First-principles data

formula  space group  case  theory  remark  result  experimental value
CrLi2NaF6  R-3, #148  -  SevenNet-l3i5 (machine-learned potential)  -  cell volume per atom 11.7 A^3/atom  -
Al2In5N3Sb4  R3m, #160  -  MS1  doubtful  electronic density of states near the Fermi level (within about 0.4 eV) 0.133 states/eV per atom  -
Au2SnH8  P-1, #2  -1.6% uniaxial strain along [100]  r2SCAN-L  doubtful: the average over energy may be far from the value at the Fermi level itself, and can even change the other way  electronic density of states near the Fermi level (within about 0.4 eV) 0.037 states/eV per atom  -
Sn3Bi2Sb6  R3m, #160  at 2 GPa  GGA-PBEsol  -  cell volume per atom 28.6 A^3/atom  -
ScInS2  P-3m1  -  PET-MAD-S 1.6 (machine-learned potential)  -  bulk modulus K 46 GPa  -
N  C2221, #20  at 2 GPa  r2SCAN+D4  -  absorption edge at α = 10 μm⁻¹ 8.283 eV; R(589 nm) 3.695 %; index of refraction at 589 nm 1.476; extinction coefficient κ (λ = 589 nm) 0.000; index of refraction at 193 nm 1.635; extinction coefficient κ (λ = 193 nm) 0.000  N2 (solid) at ambient pressure: refractive index = 1.22 (4 K)
ScYO3  Pmn21, #31  -  GGA-PBEsol  -  calculated bandgap energy 2.18 eV  ScYO3 (amorphous): band gap = 6.0 eV (film)
MgPbSSe  R3m  -  LDA  -  cell volume per atom 22.2 A^3/atom  -
RuHf15  Pm-3m, #221  -  PET-OMat-S (machine-learned potential)  -  polycrystalline longitudinal sound velocity 3.235 km s⁻¹; shear sound speed (polycrystalline) 1.572 km s⁻¹; θD from the mean sound velocity 188.4 K  -
Ni2SnSeS2  C2/m, #12  -  r2SCAN+rVV10  -  enthalpy of formation -0.43 eV per atom  -
PdNiRh4Zr2  Cmmm, #65  -  PET-OMat-S (machine-learned potential)  -  cell volume per atom 15.2 A^3/atom  -
Li3PtNb2  Pmm2, #25  on the lattice of Nb2PtPd3  vdW-DF-cx  -  calculated bandgap energy 0.00 eV  -
IrPb6O  P-31m, #162  -  r²SCAN  -  electronic density of states near the Fermi level (within about 0.2 eV) 0.572 states/eV per atom  -
ZrWS2Se2  P3m1, #156  -  rev-vdW-DF2  -  electronic density of states near the Fermi level (within about 0.2 eV) 0.298 states/eV per atom  -
B1 MgTe  -  +1% uniaxial strain along [001]  mBEEF  -  50th-percentile optical transition energy 4.908 eV; E_strained − E_unstrained 0.643 meV per atom; uniaxial normal stress (compression negative) 0.791 GPa  -
CrW2Te4Se2  P3m1, #156  spins alternating (10-10) planes  rev-vdW-DF2  -  cell volume per atom 23.2 A^3/atom  -
Fe4PtPdNi2  Cmmm  at 2.5 GPa  PBEsol+DMFT  -  largest screened d-shell local moment in the paramagnetic phase 2.343 Bohr magnetons; max. d-shell μ_inst 2.654 Bohr magnetons  -
WCaBa2O6  C2/m, #12  -  r²SCAN  -  enthalpy of formation -3.10 eV per atom  -
Cu4PdSr  P-6m2, #187  -0.75% biaxial strain in the (0001) plane  r²SCAN  -  ε⊥ (normal to the (0001) plane) 0.612 %  -
CsSbCl6  R-3m, #166  -  WC  doubtful: it includes the strain energy of another functional's geometry  enthalpy of formation -1.13 eV per atom  -
CaZnSeTe  R3m  -  HSE  doubtful  directionally averaged hole effective mass (harmonic mean) 0.913 m_e  -
pyrochlore Ru2Y2O7  -  -3% biaxial strain in the (001) plane, other dimensions held  MACE-MPA-0 (machine-learned potential)  -  E_strained − E_unstrained 29.16 meV per atom; average in-plane normal stress (+ tensile, − compressive) -13.65 GPa  -
WC-type MoP  -  -1% biaxial strain in the (11-20) plane  MS1  -  cell volume per atom 14.2 A^3/atom  unstrained MoP (P-6m2): volume = 14.35 Å³/atom (diffraction)
IrCr5  P4/mmm, #123  +1.5% biaxial strain in the (001) plane  AM05  -  electronic density of states near the Fermi level (within about 0.2 eV) 1.042 states/eV per atom  -
GaInTa4  C2/m, #12  -  BLYP  -  calculated bandgap energy 0.00 eV  -
Co2TaY2  Immm, #71  -  r²SCAN  -  enthalpy of formation -0.06 eV per atom  -
PbAu4  I4/m, #87  -  BEEF-vdW  -  electronic density of states near the Fermi level (within about 0.2 eV) 0.327 states/eV per atom  -
Pd4Mo  I4/mmm, #139  -  HSE  -  cell volume per atom 14.9 A^3/atom  -
AlZn2Y4  R-3m, #166  -  GGA-PBEsol  -  bulk modulus K 52 GPa  -
Mo  P6/mmm, #191  -  EAM (force field)  doubtful: it relaxed to a cell whose proportions differ from the given one's by over 8%  cell volume per atom 16.9 A^3/atom  Mo (Im-3m): volume = 15.59 Å³/atom (diffraction)
InKS2  C2, #5  -  GGA-PBEsol  -  directionally averaged hole effective mass (harmonic mean) 0.789 m_e  -
WHf2S2Se4  Cm, #8  -  r2SCAN-L  -  calculated bandgap energy 0.00 eV  -